Simulation summary

Q: What does DFT (r2SCAN) give for LaSrBS₄ in P2₁/m?
A: The net magnetic moment is 0.0 μB/atom.

Task: estimate the linear response in PBEsol result for B20 GaPt.
Answer: electron-phonon coupling λ 0.23

Q: What does r2SCAN+rVV10 give for TiCrNaS₄ in Pm?
A: The hole mass in the heaviest direction is 23.63 mₑ, the holes' distance to the next band at their edge is 0.12 eV, the electrons' least distance to the next band, among the states near their edge is 0.00 eV and the holes' least distance to the next band, among the states near their edge is 0.04 eV.

Task: estimate the DFT (r2SCAN) result for KGeSiH in P3m1.
Answer: density 2.84 g/cm³, energy above competing phases 0 meV/atom and cohesive energy 3.12 eV/atom

Task: estimate the DFT (r2SCAN) result for Lu6YOs3 in P4/mmm.
Answer: formation energy -0.3 eV/atom

Task: estimate the DFT (r2SCAN) result for ReHfN in P4/nmm.
Answer: density 16.51 g/cm³, energy above competing phases -9 meV/atom, cohesive energy 7.52 eV/atom and states at Fermi level 0.33 per eV per atom

Task: estimate the hybrid DFT (HSE06) result for SnGeCl₄ in Amm2.
Answer: calculated least direct gap 1.71 eV

Q: What does hybrid DFT (HSE06) give for InHfTaN4 in Ima2?
A: The calculated band gap is 1.8 eV.

Q: What does rev-vdW-DF2 give for germanous chloride in P4₁2₁2?
A: The formation energy is -0.9 eV/atom.

Task: estimate the r2SCAN+rVV10 result for magnesium telluride in P6₃/mmc.
Answer: volume 31 Å³/atom
As measured, MgTe (P63mc) has a volume of 32.42 Å³/atom (diffraction).

Q: What does r2SCAN+rVV10 give for Pb₂SrAs₂ in R-3m?
A: The lowest optical vibration at Γ is 45 cm⁻¹ and the highest vibration at Γ, without the longitudinal shift is 181 cm⁻¹.

Q: What does DFT (LDA) give for NaYGe2N4 in I-4?
A: The volume is 12 Å³/atom.

Task: estimate the DFT (r2SCAN) result for Al₂TiGe in I4/mmm.
Answer: phonon-limited resistivity at 300 K 33 μΩ cm

Q: What does DFT (r2SCAN) give for rhombohedral perovskite praseodymium orthoaluminate?
A: The density is 6.69 g/cm³ and the energy above competing phases is -98 meV/atom.

Task: estimate the r2SCAN+rVV10 result for half-Heusler BiNiMg.
Answer: net magnetic moment 0.0 μB/atom

Task: estimate the r2SCAN+rVV10 result for CuYO₃ in P6₃/mmc.
Answer: density 5.50 g/cm³, energy above competing phases 86 meV/atom, cohesive energy 5.68 eV/atom and states at Fermi level 0.15 per eV per atom

Q: What does hybrid DFT (HSE06) give for PbSc2Se4 in Pnma?
A: The calculated least direct gap is 2.21 eV.

Task: estimate the PBE against the same structure result for ZnPtSi in F-43m (compare: structure).
Answer: energy in PBE above the lower structure in its try's report 62 meV per atom

Q: What does r2SCAN+rVV10 give for tellurium(IV) chloride in P4₁2₁2?
A: The calculated least direct gap is 2.26 eV.

Task: estimate the r2SCAN+rVV10 result for MnLiAs in P4/nmm.
Answer: density 4.23 g/cm³ and cohesive energy 3.41 eV/atom
When it is measured, the density is 4.02 g/cm³ (LiMnP type, measured density).

Q: What does DFT (PBEsol) give for InTh₃C in Pm-3m?
A: The density is 10.76 g/cm³ and the states at Fermi level is 0.89 per eV per atom.

Task: estimate the rev-vdW-DF2 result for TaHS₂ in P6₃/mmc.
Answer: net magnetic moment 0.0 μB/atom

Task: estimate the r2SCAN, of the electrons alone, at long wavelengths result for YP₂O₆F in Cmcm.
Answer: refractive index 1.614 and birefringence 0.050

Task: estimate the DFT (r2SCAN) result for UB₆ in Pm-3m.
Answer: net magnetic moment 0.0 μB/atom